Calculated properties

Calculations on gamma′-tetracobalt nitride ((001)-plane biaxial strain: +0.8%) with rVV10 yield a volume of 10.6 Å³/atom.

Calculations on CuAl2-type Ta2Ni (I4/mcm, #140) with HISS yield a volume of 15.3 Å³/atom. In experiments on it, the volume is 15.69 Å³/atom (diffraction).

Calculations on CaZn2P2 (P-3m1) (+3% uniaxial strain along [11-20]) with PET-MAD-S 1.6 (machine-learned potential) yield a volume of 19.4 Å³/atom. Experiment gives unstrained CaZn2P2 (P-3m1) a volume of 19.31 Å³/atom (diffraction).

With r2SCAN meta-GGA, we obtain for BaO (P42/mnm) a volume of 27.1 Å³/atom.

Calculations on Pt2Al (Fm-3m, #225) with HSE06 hybrid DFT yield a volume of 16.0 Å³/atom.

Calculations on Mg2Zn2SnSiO8 (C2/m, #12) with r2SCAN+rVV10 yield a volume of 10.4 Å³/atom.

Calculations on MgCu2SiSSe3 (Cm, #8) with SCAN+rVV10 yield a volume of 20.7 Å³/atom.

Calculations on Sc3InN4 (Pmmm, #47) ((010)-plane biaxial strain: -1.2%) with SCAN+rVV10 yield a volume of 11.5 Å³/atom.

Calculations on AuCuZn (P3m1, #156) with HSEsol yield a volume of 14.1 Å³/atom.

With PET-OMAD-S (machine-learned potential), we obtain for WTiGe2 (P-6m2, #187) a volume of 15.7 Å³/atom.

Calculations on AlB4N5 (Imm2, #44) (under 6 GPa pressure) with PET-OMat-S (machine-learned potential) yield a volume of 6.7 Å³/atom.

With PET-OMat-S (machine-learned potential), we obtain for Y2Pt2In (Immm, #71) a volume of 22.3 Å³/atom.

With DFT (PBEsol), we obtain for CsAlSe3 (Cc, #9) a volume of 32.1 Å³/atom.

Calculations on Ba2PtAu (Amm2, #38) (under 3 GPa pressure) with r2SCAN meta-GGA yield a volume of 29.5 Å³/atom.

With r2SCAN meta-GGA, we obtain for Cs2Ge2TeSeS4 (P1, #1) a volume of 35.7 Å³/atom.

Calculations on Mg4SnGeO8 (P3m1, #156) with rigid-ion Morse (force field) yield a volume of 11.9 Å³/atom.

With PET-MAD-S 1.6 (machine-learned potential), we obtain for V3Cu2 (I4/mmm) (at 9 GPa) a volume of 11.9 Å³/atom.

Calculations on LaZr2Ir2 (I4/mmm, #139) with HSE06 hybrid DFT yield a volume of 22.7 Å³/atom.

Calculations on Ba4Se3Te (I4/mmm, #139) with r2SCAN meta-GGA yield a volume of 38.6 Å³/atom.

Calculations on MoRu3 (P6_3/mmc, #194) with DFT (PBEsol) yield a volume of 13.8 Å³/atom.

With rMS-RPBEl, we obtain for Heusler MnPd2In (under 5 GPa pressure) a volume of 15.7 Å³/atom.

With BLYP, we obtain for BaSrAgBi (F-43m, #216) a volume of 37.5 Å³/atom.

With r2SCAN+rVV10, we obtain for B3 zinc oxide (-1.6% uniaxial strain parallel to [110]) a volume of 11.7 Å³/atom. In the lab, unstrained ZnO (P63mc) shows a volume of 11.80 Å³/atom (diffraction).

Calculations on Al2SSe2 (Cc) (+2% biaxial strain in the (010) plane) with PET-MAD-S 1.6 (machine-learned potential) yield a volume of 25.0 Å³/atom.

Calculations on InGa3Sb4 (R3m, #160) with DFT-LDA yield a volume of 29.3 Å³/atom.

With GFN1-xTB (tight binding), we obtain for SiC (Cmmm) (at 9 GPa) a volume of 14.2 Å³/atom. In the lab, SiC (R3m) at ambient pressure shows a volume of 10.35 Å³/atom (diffraction).

Calculations on Mg2Cd2S3Se (P3m1, #156) with r2SCAN meta-GGA yield a volume of 24.9 Å³/atom.

With DFT (PBEsol), we obtain for Na2CuAs (Cmcm) (+1% uniaxial strain along [001]) a volume of 20.6 Å³/atom.

With PET-OMat-S (machine-learned potential), we obtain for hafnon (hafnium silicate) a volume of 11.0 Å³/atom. When it is measured, the volume is 10.73 Å³/atom (diffraction).

Calculations on RbInSe (Cmcm, #63) (-1% uniaxial strain parallel to [010]) with HSE06 hybrid DFT yield a volume of 33.8 Å³/atom.

With rVV10, we obtain for TaMoS3Te (P3m1, #156) ((0001)-plane biaxial strain: +1%) a volume of 21.4 Å³/atom.

With r2SCAN+SOC, we obtain for MoPt2-type WPt2 (-2.25% uniaxial strain parallel to [100]) a volume of 15.0 Å³/atom.